Computed values

Formula; Symmetry; Case; Functional; Remark; Result; measured
La1 Lu1 O3(11-20); P3m1; slab thickness = 5.6 Å; AM05; doubtful: it includes the strain energy of another functional's geometry; surface energy σ 1.29 J/m^2; -
Cr1 Rh3(111); Pm-3m; slab thickness = 4.3 Å; PBEsol+SOC; -; "largest atomic spin magnetic moment 2.548 Bohr magnetons; largest magnitude of the atomic orbital moment μL 0.038 Bohr magnetons"; -
Br6 Cs1 Ge1 Sc1(11-20); P312; slab thickness = 3.5 Å; SG4; doubtful: it includes the strain energy of another functional's geometry; surface energy σ 0.11 J/m^2; -
Al1 Cr3; Pm-3n; In_{Al}, dopant: In, 25%; DFT-r2SCAN; -; D(E) averaged from about 0.4 eV below to about 0.4 eV above EF 0.695 states/eV per atom; -
orthorhombic LuGaO3(100); -; slab thickness = 5.5 Å; SOGGA; -; ionization potential (IP) 5.71 eV; -
Hf1 Pt1 Ru1 Si2(100); I-4m2; slab thickness = 5.9 Å; DFT-PBEsol; -; surface energy σ 2.33 J/m^2; -
Ga1 O3 V1(010); Cmcm; slab thickness = 6.0 Å; DFT-PBEsol; not the ground state; calculated bandgap 0.00 eV; -
ScTaNi4Ga2; Amm2; -; DFT-HSE06; -; D(E) averaged from about 0.4 eV below to about 0.4 eV above EF 0.435 states/eV per atom; -
C1 Ge5 Si6; C2; -; HISS; -; calculated bandgap 1.00 eV; -
Na1 S3 Tl1; Cm; -; DFT-r2SCAN; -; "cell parameter a 8.671 Å; unit-cell edge length b 7.079 Å; c-axis length 4.519 Å"; -
Fe4 Ru1 V5; P4/mmm; -; BLYP; doubtful: it includes the strain energy of another functional's geometry; formation energy from the elements -0.08 eV per atom; -
Cr1 Ru1; Pm-3m; -; DFT-PBEsol; -; "cell parameter a 2.943 Å; D_calc 9.969 g/cm3; mean nearest-neighbor separation 2.549 Å; average distance between Cr and its 8 nearest neighbours 2.549 Å"; -
Pb3O4; Pbam; -; MN12-SX; -; "calculated largest energy gap near the Fermi level 1.994 eV; calculated gap between the highest occupied and lowest unoccupied levels 1.994 eV"; Pb3O4 (P42/mbc): band gap 2.1 eV (powder, optical)
AuCuInSn3; P3m1; Bi substituting for Sn (site 4 of 6), 1 in 18; r²SCAN+SOC; -; D(E) averaged from about 0.4 eV below to about 0.4 eV above EF 0.369 states/eV per atom; -
Cu3 O4 Y1; Pm-3n; neutral V_{Cu}, 32 atoms per supercell; DFT-HSE06; doubtful: the average over energy may be far from the value at the Fermi level itself, and can even change the other way; D(E) averaged from about 0.4 eV below to about 0.4 eV above EF 0.286 states/eV per atom; -
Ce1 In4 Pd1; Cmcm; -; BEEF-vdW; -; "D(E) averaged from about 0.4 eV below to about 0.4 eV above EF 1.212 states/eV per atom; largest atomic spin magnetic moment 0.981 Bohr magnetons"; -